## tetragonal Ti5Se4 (space group I4/m), at 2.5 GPa
HSE results
V/N: 17 Å³ per atom

## trigonal MnCo3Ga2 (space group P-3m1), at 6 GPa
r²SCAN results
V/N: 11 Å³ per atom

## D019 MoCo3
r²SCAN results
remark: doubtful
V/N: 11 Å³ per atom
observed: volume 11.69 Å³/atom (diffraction)

## cubic Kr (space group Fm-3m)
HSE06+D3 results
V/N: 56 Å³ per atom

## hexagonal SrMg5 (space group P6/mmm)
HSE12s results
V/N: 28 Å³ per atom

## trigonal Zn6TeS5 (space group P31m)
r²SCAN results
V/N: 21 Å³ per atom

## V6Ga2C (space group I4/mmm), +0.75% biaxial strain in the (100) plane
PET-MAD-S 1.6 (machine-learned potential) results
V/N: 13 Å³ per atom

## orthorhombic Ni8Al2P (space group Immm)
MACE-MPA-0 (machine-learned potential) results
V/N: 12 Å³ per atom

## monoclinic HfZr3Si2Ge2 (space group Pm)
GGA-PBEsol results
V/N: 18 Å³ per atom

## rhombohedral CdSiO3 (space group R-3c)
GGA-PBEsol results
V/N: 9 Å³ per atom
observed: CdSiO3 (P21/c): volume 12.62 Å³/atom (293 K, diffraction)

## tetragonal Hf4CB (space group I41md)
GGA-PBEsol results
V/N: 17 Å³ per atom

## Ba2MgN6Ge6O6 (space group R-3)
GGA-PBEsol results
V/N: 15 Å³ per atom